tetragonal FeCu7 (space group I4/mmm), on the lattice of FePd7
functional: HSE06 hybrid DFT
computed Eg: 0.0 eV

trigonal MgTiF6 (space group P-31c)
functional: B3PW91
computed Eg: 7.2 eV

monoclinic Ni4CuAgIn6 (space group P2/m), +2.4% uniaxial strain along [100]
functional: MGGAC
computed Eg: 0.0 eV

trigonal LiGeBiS3 (space group P3m1)
functional: SCAN0
computed Eg: 2.4 eV

tetragonal ordered Sr0.5Ca0.5Te2 (space group P4/nbm), +1.6% uniaxial strain along [110], other dimensions held
functional: DFT-LDA
remark: doubtful: the gap is so narrow that the bands may be crossed or inverted
computed Eg: 0.0 eV

monoclinic Cu2SiS3, +3% biaxial strain in the (001) plane, other dimensions held
functional: r2SCAN meta-GGA
computed Eg: 1.4 eV
observed: unstrained Cu2SiS3 (Cc): band gap = 2.56 eV (powder)

monoclinic ordered SnS0.75Te0.25 (space group C2/m), on the lattice of Ge4S3Te
functional: HSE06 hybrid DFT
computed Eg: 0.0 eV

orthorhombic SbNO2H6 (space group Cmmm)
functional: r2SCAN meta-GGA
computed Eg: 0.0 eV

tetragonal Hf3Si2 (space group P4/mbm)
functional: HSE06 hybrid DFT
computed Eg: 0.0 eV

orthorhombic Ir2Co3PtAl2 (space group Pmmm)
functional: PBEsol+DMFT
computed Eg: 0.0 eV

orthorhombic ordered InP0.6Sb0.4 (space group Imm2), +1.5% biaxial strain in the (001) plane
functional: HSE06 hybrid DFT
computed Eg: 0.3 eV

monoclinic ordered GeSe0.25S0.75 (space group Cm)
functional: r2SCAN+rVV10
computed Eg: 0.6 eV

orthorhombic IrAsO2F6 (space group Cmmm)
functional: HSE06+D3
computed Eg: 2.2 eV

KNaTa2O6 (space group Amm2), +4.5% biaxial strain in the (001) plane, other dimensions held
functional: DFT (PBEsol)
computed Eg: 2.1 eV

monoclinic FeO2Cl (space group C2/m)
functional: HSE06 hybrid DFT
computed Eg: 1.6 eV

monoclinic Ba2SiTeSe3 (space group P21/m)
functional: HSE06 hybrid DFT
computed Eg: 2.7 eV

β-GaS (space group P63/mmc), +6.75% shear strain between [11-20] and [1-100]
functional: PBEsol+D3
computed Eg: 1.4 eV
observed: unstrained GaS (P63/mmc): band gap = 2.5 eV

Ir3RuO8 (space group Immm)
functional: TM
computed Eg: 0.0 eV

tetragonal YPt2Ge2 (space group P4/nmm), at 3 GPa
functional: HSE06 hybrid DFT
computed Eg: 0.0 eV

CaSrTi2O6 (space group I-42m), at 4 GPa
functional: evGW@r2SCAN
computed Eg: 4.7 eV

monoclinic Ba2Sr2PbGeS8 (space group Pm)
functional: mBJ
computed Eg: 2.1 eV

orthorhombic Ti5Ga (space group Cmmm)
functional: HSE06 hybrid DFT
computed Eg: 0.0 eV

tetragonal Hg2Zn5Te7 (space group I-4m2)
functional: r2SCAN meta-GGA
computed Eg: 0.8 eV

tetragonal Rh5AgP (space group P4/mmm), on the lattice of Pd5AgP
functional: r2SCAN meta-GGA
computed Eg: 0.0 eV

monoclinic W2Mo3Ni (space group Cm)
functional: r2SCAN+rVV10
computed Eg: 0.0 eV

Ta5W4 (space group I4/mmm)
functional: DFT (PBEsol)
computed Eg: 0.0 eV

monoclinic Sr6TeS4Se (space group C2/m), at 0.5 GPa
functional: DFT (PBEsol)
computed Eg: 1.9 eV

orthorhombic Cs3Na6SbAs2O12 (space group I222)
functional: HSE06 hybrid DFT
computed Eg: 4.6 eV

trigonal In2CoAu3Sn3 (space group P3m1), on the lattice of In2AgAu3Sn3
functional: r2SCAN meta-GGA
computed Eg: 0.0 eV

tetragonal Pb2ZrSnO6 (space group P4/mmm)
functional: MS1
computed Eg: 2.6 eV

Zr3NbAl2C2 (space group P3m1)
functional: DFT (PBEsol)
computed Eg: 0.0 eV

alpha2-Ti3Al, +2.4% biaxial strain in the (10-10) plane, other dimensions held
functional: HSE06 hybrid DFT
computed Eg: 0.0 eV
observed: unstrained Ti3Al (P63/mmc): band gap = 0 eV (metallic, no gap)